Computed values

| crystal | space group | case | theory | result | measured |
|---|---|---|---|---|---|
| BaBi₂OSc₂ | P4/mmm, No. 123 | - | r2SCAN+rVV10 | bulk modulus 59 GPa | - |
| InPtY | P6̄2m, No. 189 | - | Ziman's formula (on r2SCAN's electron-phonon coupling, with PBEsol's spin-orbit correction) | phonon-limited TCR at 300 K (r2SCAN, including any SOC correction) 0.349 % per K | - |
| GaGd₃O | Pnma, No. 62 | - | r²SCAN | shear modulus G 34 GPa; E 91 GPa | - |
| CrO₄Ta | I4₁md, No. 109 | - | r2SCAN+rVV10, with HSE06's ε∞ | static ε_r 25.7 | CrO4Ta (P42/mnm): static permittivity = 9.7 (ceramic, at 4 GHz) |
| AlGa₂N₃ | Cmc2₁, No. 36 | - | HSE | calculated bandgap 4.02 eV | AlGa2N3 (alloy, P63mc): band gap = 4.09 eV (film, photoluminescence peak) |
| CaMgP₂Zn | P3m1, No. 156 | temperature: 300 | r2SCAN+rVV10 | c-axis phonon thermal conductivity κ_ph at T = 300 K (Boltzmann transport equation, r²SCAN meta-GGA) 3.61 W m-1 K-1 | - |
| Fe₂GeO₄ | Fd3̄m, No. 227 | - | r2SCAN+U | ρ_calc 5.50 g cm⁻³; energy relative to the most stable decomposition products -43 meV per atom | density = 5.51 g/cm³ (spinel, X-ray density, natural brunogeierite) |
| C₂Hf₃S | P6₃/mmc, No. 194 | - | r²SCAN | bulk modulus 199 GPa | - |